Computed values

When NiNbSi (#74) is calculated with r2SCAN meta-GGA, the average volume per atom is 13.0 Å³ per atom.
When Ti2InN (R3m) is calculated with SG4, the average volume per atom is 14.0 Å³ per atom.
When ordered In0.8Ga0.2Sb (#166) (at a pressure of 2 GPa) is calculated with DFT (PBEsol), the average volume per atom is 25.8 Å³ per atom.
When NbGdO4 (#15) (+2% axial strain in the [010] direction) is calculated with DFT (PBEsol), the average volume per atom is 12.6 Å³ per atom.
We ran HSE06 hybrid DFT on Al5Ir4 (#2) and found that its average volume per atom is 14.3 Å³ per atom.
When Cu3P2O8 (P-1) is measured, the volume is 10.82 Å³/atom (diffraction). We ran HSE06 hybrid DFT on Cu3P2O8 (P-1) (remark: not the ground state) and found that its average volume per atom is 11.2 Å³ per atom.
We ran mBEEF on RhFeMnGe (#216) and found that its average volume per atom is 12.5 Å³ per atom.
We ran DFT (PBEsol) on W2Zr5 (#166) and found that its average volume per atom is 19.9 Å³ per atom.
We ran r2SCAN meta-GGA on Cu7Ag (#225) and found that its average volume per atom is 12.3 Å³ per atom.
When RhIrBaO6 (#163) is calculated with r2SCAN meta-GGA, the average volume per atom is 15.0 Å³ per atom.
We ran SevenNet-0 (machine-learned potential) on Sn2CuNiPd4 (#47) and found that its average volume per atom is 15.6 Å³ per atom.
When Cu2ScSi2 (#139) (at a pressure of 16 GPa) is calculated with DFT (PBEsol), the average volume per atom is 13.0 Å³ per atom.
When CdFeHf2 (#123) is calculated with DFT-LDA, the average volume per atom is 17.1 Å³ per atom.
When PbHg3Te4 (#221) is calculated with DFT (PBEsol), the average volume per atom is 28.6 Å³ per atom.
We ran vdW-DF2 on NaCl-type BiSc and found that its average volume per atom is 29.6 Å³ per atom.
We ran DFT (PBEsol) on CsKCdPb (Ama2) and found that its average volume per atom is 41.8 Å³ per atom.